Computed values

When the (0001) surface of Mn3C2 (R-3c) (8.8 Å film) is calculated with r2SCAN, the electronic DOS in a window of about ±0.2 eV centered on the Fermi energy is 0.378 states/eV per atom, the spin polarisation in the vicinity of the Fermi level is -75.72 % and the maximum local spin moment is 2.857 μB.
When Ga₂Te₂Se (Cc, No. 9) is calculated with PBEsol, the average volume per atom is 28.8 Å³/atom.
We ran rMS-RPBEl on the (001) surface of Sr2VN3 (C2/c) (18.3 Å film) and found that its calculated electronic band gap is 1.80 eV.
We ran PBEsol on Pd substituting for Ir in RuIr3 (P63/mmc) (1 in 18) and found that its unit-cell parameter a is 5.429 Å, its unit cell dimension c is 4.358 Å, its avg. dopant–NN distance (12 neighbors) is 2.716 Å and its relative change in mean atomic volume is 0.116 %.
When P substituting for Ge (site 4 of 6) in Ge₃C₄ (Cm, No. 8) (1 in 18) is calculated with r2SCAN+SOC, the electronic DOS in a window of about ±0.4 eV centered on the Fermi energy is 0.144 states/eV per atom.
We ran BLYP on TiHf8 (P6/mmm) (remark: doubtful: it includes the strain energy of another functional's geometry) and found that its formation energy per atom is 0.10 eV/atom.
When F substituting for O (next to 2 Sn and 2 Zn) in Zn₄HfSnO₈ (P2/m, No. 10) (1 in 16) is calculated with r2SCAN+D3(BJ)-ATM, the substitution energy is 0.89 eV.
We ran r2SCAN on a neutral O interstitial in In4GaPAs4 (Cm) (30-atom cell) and found that its largest host-atom relaxation distance is 0.601 Å.
We ran LDA on the (110) surface of Y5Ru4Ga (P4/mmm) (9.6 Å film) (remark: doubtful: it includes the strain energy of another functional's geometry) and found that its surface energy is 1.67 J/m2.
We ran LDA on Mg5GaSn (P4/mmm) and found that its electronic DOS in a window of about ±0.4 eV centered on the Fermi energy is 0.322 states/eV per atom.
We ran PBEsol on the (001) surface of NaVF4 (P21/c) (7.3 Å film) and found that its magnetic moment is 0.33 μB/atom.
When a (100) slab of Ti₃Zn₂Ga (Cmmm, No. 65) (7.9 Å film) is calculated with HSE06 (remark: doubtful: it includes the strain energy of another functional's geometry), the surface energy is 1.89 J/m2.
We ran r2SCAN on a neutral N vacancy in CaMn2NAs (Cmcm) (30-atom cell) (remark: doubtful) and found that its total magnetic moment per cell is 0.001 μB and its maximum local spin moment is 4.156 μB.
We ran HSE12s on the (010) surface of Rb2HOCl (P21/m) (6.6 Å film) and found that its calculated electronic band gap is 4.40 eV.
When a (001) slab of NbGa (I4₁/amd, No. 141) (19.7 Å film) is calculated with r2SCAN, the electronic DOS in a window of about ±0.2 eV centered on the Fermi energy is 0.528 states/eV per atom.
When Ga substituting for In in La₂InGe₂ (P4/mbm, No. 127) (1 in 6) is calculated with r2SCAN, the unit-cell parameter a is 7.684 Å, the unit cell dimension c is 4.455 Å, the avg. dopant–NN distance (4 neighbors) is 3.064 Å and the relative change in mean atomic volume is -0.678 %.
When a neutral Rh vacancy (site 1 of 2) in MgWRh₆ (P4/mmm, No. 123) (32-atom cell) is calculated with r2SCAN, the avg. 1NN radial relaxation around the defect (+ outward, − inward) is -0.020 Å and the largest host-atom relaxation distance is 0.038 Å.
We ran B1WC on CsKNa2Se2 (P4mm) and found that its calculated electronic band gap is 2.87 eV.
When a 2D sheet of BiAsSe₃ (R3m, No. 160) (1 layer) is calculated with mBEEF (remark: doubtful), the EA is 5.09 eV.
We ran PBE0-1/3 on LaHfNO2 (I212121) and found that its calculated largest Eg near the Fermi energy is 4.910 eV and its calculated E_LUMO − E_HOMO is 4.910 eV. As measured, LaHfNO2 (Pnma) has a band gap of 3.35 eV.
We ran TM on a (110) slab of PtAu₃ (Pmmm, No. 47) (11.6 Å film) and found that its electronic DOS in a window of about ±0.2 eV centered on the Fermi energy is 0.393 states/eV per atom.
We ran HSE06 on P substituting for N (next to 1 In, 2 Sc and 3 Y) in Y3Sc3In2N8 (P2/m) (1 in 16) and found that its substitution energy is 2.36 eV.
When a 2D sheet of VOBr₂ (Immm, No. 71) (2 layers) is calculated with rVV10, the cleaving energy is 0.34 J/m2.
When Pb substituting for Sb (site 1 of 3) in Ba₂AgZn₃Sb₄ (C222, No. 21) (1 in 12) is calculated with optB88-vdW, the electronic DOS in a window of about ±0.4 eV centered on the Fermi energy is 0.267 states/eV per atom.
When a neutral native Cl interstitial in CsClF₂ (C2/m, No. 12) (32-atom cell) is calculated with r2SCAN, the total magnetic moment per cell is 1 μB.
When KLiTlSb (R3m, No. 160) is calculated with r2SCAN, the hole conductivity effective mass (directional harmonic mean) is 0.428 m0.
When a (100) slab of Cs₂AgAuCl₂Br₄ (I4/mmm, No. 139) (11.3 Å film) is calculated with PBEsol, the IP is 6.10 eV.
We ran PBEsol on a (111) slab of AuCu3-type TmIn₃ (5.3 Å film) and found that its electron work function is 3.57 eV.
We ran optB86b-vdW on a (100) slab of NbNiGe (Pnma, No. 62) (12.5 Å film) (remark: doubtful: it includes the strain energy of another functional's geometry) and found that its surface energy is 2.80 J/m2.
We ran HSE06 on a neutral In-on-Ga antisite in In₃GaTeS₃ (Pm, No. 6) (32-atom cell) and found that its calculated largest Eg near the Fermi energy is 1.799 eV and its calculated E_LUMO − E_HOMO is 1.799 eV.
When a (311) slab of cubic Mg₂Si (5.7 Å film) is calculated with LDA (remark: doubtful: it includes the strain energy of another functional's geometry), the surface energy is 1.29 J/m2.
We ran r2SCAN+SOC on Pd₂B (Pnnm, No. 58) and found that its average volume per atom is 12.7 Å³/atom. As measured, it has a volume of 12.47 Å³/atom (diffraction).